Computed values

We ran PBEsol on Sr₂HfTiO₆ (space group P4/mmm, no. 123) and found that its mass per unit volume is 6.464 g/cc, its average nearest-neighbor distance ⟨dNN⟩ is 2.136 Å, its length of lattice vector a is 5.639 Å, its lattice constant c is 4.020 Å and its mean Ti-site bond distance (CN = 6) is 1.962 Å.
We ran LDA on Au (gold) and found that its mass per unit volume is 19.80 g/cc, its average nearest-neighbor distance ⟨dNN⟩ is 2.859 Å, its length of lattice vector a is 4.043 Å and its mean Au-site bond distance (CN = 12) is 2.859 Å. When it is measured, the density is 19.3 g/cm³ (native gold) and a = 4.07 Å (cubic).
We ran LDA on Zn₄Se₃Te (space group Cm, no. 8) and found that its mass per unit volume is 5.646 g/cc, its average nearest-neighbor distance ⟨dNN⟩ is 2.440 Å, its length of lattice vector a is 14.91 Å, its unit-cell edge length b is 4.019 Å, its lattice constant c is 6.941 Å and its β (conventional cell) is 117.7 deg.
We ran PBEsol on Nb₂CoCuSn₂ (space group P3m1, no. 156) and found that its mass per unit volume is 9.197 g/cc, its average nearest-neighbor distance ⟨dNN⟩ is 2.610 Å, its length of lattice vector a is 4.349 Å, its lattice constant c is 6.016 Å and its mean first-shell distance ⟨R⟩ for the Nb site is 2.916 Å.
We ran LDA on Na₆Cr₂O₈BrCl (space group P4mm, no. 99) and found that its mass per unit volume is 2.962 g/cc, its average nearest-neighbor distance ⟨dNN⟩ is 2.001 Å, its length of lattice vector a is 7.243 Å, its lattice constant c is 5.187 Å and its mean Na-site bond distance (CN = 6) is 2.498 Å.
We ran PBE on Fe₃Co₄Ni₂Sn₃ (space group P3̄m1, no. 164) and found that its mass per unit volume is 8.992 g/cc, its average nearest-neighbor distance ⟨dNN⟩ is 2.573 Å, its length of lattice vector a is 4.246 Å, its lattice constant c is 10.37 Å and its mean first-shell distance ⟨R⟩ for the Sn site is 2.728 Å.
We ran PBEsol on CuTaO3 (space group Cmcm) and found that its mass per unit volume is 6.519 g/cc, its average nearest-neighbor distance ⟨dNN⟩ is 1.896 Å, its length of lattice vector a is 7.279 Å, its unit-cell edge length b is 7.472 Å, its lattice constant c is 5.479 Å and its mean Cu-site bond distance (CN = 4) is 2.123 Å.
When Pb₂HfRuO₆ (space group P4/mmm, no. 123) is calculated with PBEsol, the mass per unit volume is 10.12 g/cc, the average nearest-neighbor distance ⟨dNN⟩ is 2.156 Å, the length of lattice vector a is 4.008 Å, the lattice constant c is 8.073 Å and the mean Ru-site bond distance (CN = 6) is 1.994 Å.
We ran PBEsol on AgTaO₃ (silver tantalate) (space group R3c, no. 161) and found that its mass per unit volume is 9.350 g/cc, its average nearest-neighbor distance ⟨dNN⟩ is 2.056 Å, its length of lattice vector a is 5.478 Å, its lattice constant c is 13.81 Å and its mean Ag-site bond distance (CN = 6) is 2.587 Å. Experiment gives AgTaO3 (R3c) a = 5.528, c = 13.716 Å (trigonal). Experiment gives AgTaO3 (perovskite type) a density of 9.244 g/cm³ (X-ray cell volume).
We ran PBEsol on CaHfMoO₆ (space group P312, no. 149) and found that its mass per unit volume is 5.752 g/cc, its average nearest-neighbor distance ⟨dNN⟩ is 1.987 Å, its length of lattice vector a is 5.273 Å, its lattice constant c is 4.921 Å and its mean Hf-site bond distance (CN = 6) is 2.060 Å.
We ran r²SCAN on Li2MnO2 (space group Immm) (remark: not the ground state; doubtful: the run may have ended in a false, metastable or unconverged electronic or spin state) and found that its mass per unit volume is 3.424 g/cc, its average nearest-neighbor distance ⟨dNN⟩ is 1.947 Å, its length of lattice vector a is 2.809 Å, its unit-cell edge length b is 3.893 Å, its lattice constant c is 8.942 Å and its mean Mn-site bond distance (CN = 4) is 1.916 Å.
We ran PBE+D3(BJ) on AgGaSSe (space group R3m, no. 160) and found that its mass per unit volume is 5.492 g/cc, its average nearest-neighbor distance ⟨dNN⟩ is 2.454 Å, its length of lattice vector a is 3.569 Å, its lattice constant c is 23.74 Å and its mean Ag-site bond distance (CN = 4) is 2.570 Å.
We ran PBEsol on TlGaTeSe (space group P4/mbm) and found that its mass per unit volume is 7.264 g/cc, its average nearest-neighbor distance ⟨dNN⟩ is 2.678 Å, its length of lattice vector a is 8.166 Å and its lattice constant c is 6.592 Å.
We ran PBE on Ga₄Al₃P₇ (space group R3m, no. 160) (R3m order with 14% unlike pairs) and found that its mass per unit volume is 3.280 g/cc, its average nearest-neighbor distance ⟨dNN⟩ is 2.383 Å, its length of lattice vector a is 3.893 Å and its lattice constant c is 66.73 Å.
We ran PBE on HfTi₃O₈ (space group P4̄m2, no. 115) and found that its mass per unit volume is 5.938 g/cc, its average nearest-neighbor distance ⟨dNN⟩ is 1.937 Å, its length of lattice vector a is 3.448 Å, its lattice constant c is 10.59 Å and its mean Ti-site bond distance (CN = 4) is 1.921 Å.
We ran r2SCAN+rVV10 on Hg₂WO₄ (mercury(I) tungstate) (space group C2/c, no. 15) and found that its mass per unit volume is 9.568 g/cc, its average nearest-neighbor distance ⟨dNN⟩ is 1.936 Å, its length of lattice vector a is 8.729 Å, its unit-cell edge length b is 11.46 Å, its lattice constant c is 4.928 Å and its β (conventional cell) is 114.0 deg. In experiments on Hg2WO4 (C2/c), a = 8.73, b = 11.476, c = 4.932 Å (diffraction cell quoted from ICSD 90085, on the paper's own axes).
When InB₃N₄ (space group P4̄3m, no. 215) is calculated with PBE, the mass per unit volume is 5.182 g/cc, the average nearest-neighbor distance ⟨dNN⟩ is 1.716 Å, the length of lattice vector a is 4.024 Å and the mean B-site bond distance (CN = 4) is 1.679 Å.
We ran PBEsol on Ru₃Al₄ (space group Cm, no. 8) and found that its mass per unit volume is 6.708 g/cc, its average nearest-neighbor distance ⟨dNN⟩ is 2.505 Å, its length of lattice vector a is 9.059 Å, its unit-cell edge length b is 2.874 Å, its lattice constant c is 7.834 Å and its β (conventional cell) is 93.62 deg.
When Cs₂PtSi₂ (space group P3̄m1, no. 164) is calculated with PBEsol, the mass per unit volume is 3.998 g/cc, the average nearest-neighbor distance ⟨dNN⟩ is 2.753 Å, the length of lattice vector a is 6.120 Å, the lattice constant c is 6.622 Å and the mean first-shell distance ⟨R⟩ for the Si site is 2.114 Å.
We ran r²SCAN on RuTiCN (space group P6₃mc, no. 186) and found that its mass per unit volume is 6.812 g/cc, its average nearest-neighbor distance ⟨dNN⟩ is 1.989 Å, its length of lattice vector a is 2.972 Å, its lattice constant c is 11.15 Å and its mean Ti-site bond distance (CN = 6) is 2.148 Å.
When WReS4 (space group R3m) is calculated with PBE+D3(BJ), the mass per unit volume is 7.986 g/cc, the average nearest-neighbor distance ⟨dNN⟩ is 2.401 Å, the length of lattice vector a is 3.164 Å, the lattice constant c is 35.85 Å and the mean Re-site bond distance (CN = 6) is 2.393 Å.
When CaSrZrSnO₆ (space group F4̄3m, no. 216) is calculated with r²SCAN, the mass per unit volume is 5.291 g/cc, the average nearest-neighbor distance ⟨dNN⟩ is 2.201 Å, the length of lattice vector a is 8.165 Å and the mean Ca-site bond distance (CN = 12) is 2.887 Å.
When Mn₃NiN (manganese nickel nitride) (space group Pm3̄m, no. 221) (+1.5% uniaxial strain along [001]) is calculated with PBEsol, the mass per unit volume is 7.546 g/cc, the average nearest-neighbor distance ⟨dNN⟩ is 2.019 Å, the shortest Mn–neighbor distance in the first coordination shell is 1.858 Å, the distance from manganese to the furthest atom in its first coordination sphere is 1.893 Å and the mean ε_trans is -0.352 %.
When WTiO₄ (space group P4̄m2, no. 115) is calculated with PBEsol, the mass per unit volume is 8.439 g/cc, the average nearest-neighbor distance ⟨dNN⟩ is 1.992 Å, the length of lattice vector a is 3.439 Å, the lattice constant c is 4.920 Å and the mean W-site bond distance (CN = 4) is 1.983 Å.
When TlBiTe₂ (thallium bismuth ditelluride) (space group R3̄m, no. 166) is calculated with PBEsol, the mass per unit volume is 8.221 g/cc, the average nearest-neighbor distance ⟨dNN⟩ is 3.188 Å, the length of lattice vector a is 4.501 Å, the lattice constant c is 23.09 Å and the mean Te-site bond distance (CN = 6) is 3.236 Å. When TlBiTe2 (R-3m) is measured, the density is 8.06 g/cm³ and a = 4.527 Å (X-ray diffraction).
When MgV₂O₆ (magnesium metavanadate) (space group C2/m, no. 12) is calculated with PBEsol, the mass per unit volume is 3.118 g/cc, the average nearest-neighbor distance ⟨dNN⟩ is 1.737 Å, the length of lattice vector a is 9.867 Å, the unit-cell edge length b is 3.462 Å, the lattice constant c is 7.000 Å and the β (conventional cell) is 98.13 deg. When it is measured, a = 9.28, b = 3.501, c = 6.731 Å (powder, X-ray diffraction, on the paper's own axes).
We ran PBE on Ga₃In₂PAs₄ (space group R3m, no. 160) and found that its mass per unit volume is 5.016 g/cc, its average nearest-neighbor distance ⟨dNN⟩ is 2.512 Å, its length of lattice vector a is 4.154 Å, its lattice constant c is 51.14 Å and its mean In-site bond distance (CN = 4) is 2.611 Å.
We ran LDA on elemental gallium-III (space group I4/mmm, no. 139) (remark: doubtful) and found that its mass per unit volume is 6.806 g/cc. When Ga (orthorhombic, Cmce) is measured, the density is 5.907 g/cm³ (293 K).
When ZrPt₃S₄Se₄ (space group P3m1, no. 156) is calculated with PBE+D3(BJ), the mass per unit volume is 7.887 g/cc, the average nearest-neighbor distance ⟨dNN⟩ is 2.489 Å, the length of lattice vector a is 3.660 Å, the lattice constant c is 20.34 Å and the mean Pt-site bond distance (CN = 6) is 2.457 Å.
We ran PBEsol on MnNiO₂ (space group C2/m, no. 12) and found that its mass per unit volume is 6.418 g/cc, its average nearest-neighbor distance ⟨dNN⟩ is 2.105 Å, its length of lattice vector a is 5.238 Å, its unit-cell edge length b is 3.038 Å, its lattice constant c is 5.046 Å and its β (conventional cell) is 110.2 deg.
We ran PBE on BaCuO₂ (barium cuprate) (space group Cmcm, no. 63) and found that its mass per unit volume is 5.622 g/cc, its average nearest-neighbor distance ⟨dNN⟩ is 2.087 Å, its length of lattice vector a is 4.031 Å, its unit-cell edge length b is 16.61 Å, its lattice constant c is 4.108 Å and its mean Ba-site bond distance (CN = 7) is 2.811 Å.
When NaLaS₂ (sodium lanthanum disulfide) (space group R3̄m, no. 166) is calculated with PBEsol, the mass per unit volume is 3.781 g/cc, the average nearest-neighbor distance ⟨dNN⟩ is 2.893 Å, the length of lattice vector a is 4.188 Å, the lattice constant c is 19.61 Å and the mean La-site bond distance (CN = 6) is 2.866 Å.